formula & symmetry & lab value & functional & remark & highest zone-center phonon frequency [cm-1] \\
\hline
ThCs$_2$I$_6$ & Fm$\bar{3}$m & - & DFT (r2SCAN) & without LO-TO splitting & 148 \\
cubic BaSi$_2$ & - & BaSi2 (orthorhombic, Pnma): highest zone-centre phonon = 486 cm⁻¹ (film, Raman microscopy) & SevenNet-0 (machine-learned potential) & without LO-TO splitting & 264 \\
ZnIn$_5$ & Pmma & - & DFT (PBEsol) & without LO-TO splitting & 159 \\
Fr$_2$TeCl$_6$ & Fm$\bar{3}$m & - & PET-MAD-S 1.6 (machine-learned potential) & without LO-TO splitting & 267 \\